double perovskite Ba₂CoO₆W, (001) in-plane biaxial strain of -0.75% by PBEsol => calculated band gap 0.00 eV; vs expt.: unstrained Ba2CoO6W (Fm-3m): band gap 2.46 eV (powder, diffuse reflectance)
BaO₆SrTiZr (No. 47) by r²SCAN => calculated band gap 2.68 eV
HfSe₂, two-dimensional structure by HSE06 => calculated band gap 1.35 eV
C₂Ge₂PbSi₃ (No. 35), external pressure of 5 GPa by PBEsol => calculated band gap 0.00 eV
SnGeTe2 (C2/m) by mBJ => calculated band gap 0.31 eV
CuGeMg₂O₄ (No. 8), under uniaxial strain of +1.5% in the [001] direction, other dimensions fixed by rev-vdW-DF2 => calculated band gap 0.00 eV
BiCu₆In (No. 25), +3.6% biaxial (001) strain at constant perpendicular cell length by PBEsol => calculated band gap 0.00 eV
Ba₂HfO₆Zr (No. 123), uniaxial [001] strain of +2.25% by HSE06@PBE => calculated band gap 5.09 eV
HfO₈Ti₃ (No. 12), uniaxial [001] strain of -1.5% by HSE06 => calculated band gap 3.42 eV
La₂O₆PdSi (No. 123) by LAK => calculated band gap 0.00 eV
BrCa₂Cl₃ (No. 156) by HSE06@PBE => calculated band gap 6.53 eV
MgNiO₂ (No. 156) by PBE => calculated band gap 0.66 eV
Al₃GaN₆Sc₂ (No. 156) by LDA => calculated band gap 0.92 eV
TiW (No. 11) by LDA (VWN) => calculated band gap 0.00 eV
N₆Nb₅Zr (No. 65), external pressure of 3 GPa by PBE => calculated band gap 0.00 eV
ZrSF2 (P4/mmm) by HSE06 => calculated band gap 2.07 eV